{"compound": "Ba4XeF14", "space_group": "I4", "method": "HSE06 hybrid DFT", "V/N [A^3/atom]": 17.0}
{"compound": "MnRuAs", "space_group": "Pnma, No. 62", "measured": "MnRuAs (P-62m): volume 14.76 Å³/atom (diffraction)", "method": "r2SCAN meta-GGA", "V/N [A^3/atom]": 15.0}
{"compound": "La3MnPO3Te", "space_group": "P4/nmm, No. 129", "method": "HSE06 hybrid DFT", "V/N [A^3/atom]": 20.6}
{"compound": "HfZr2Rh", "space_group": "I-42m", "method": "r2SCAN meta-GGA", "V/N [A^3/atom]": 20.4}
{"compound": "Hg3Te2I2", "space_group": "I2_13, No. 199", "measured": "Hg3Te2I2 (C2/c): volume 34.77 Å³/atom (diffraction)", "method": "r²SCAN+D4", "V/N [A^3/atom]": 36.3}
{"compound": "RbK2Fe2S4", "space_group": "Cmcm, No. 63", "method": "r2SCAN meta-GGA", "V/N [A^3/atom]": 26.3}
{"compound": "NiCo3FeSe5", "space_group": "C2, No. 5", "method": "r2SCAN meta-GGA", "V/N [A^3/atom]": 20.9}
{"compound": "Fr2TaOF5", "space_group": "Cm", "method": "r²SCAN+rVV10", "V/N [A^3/atom]": 19.6}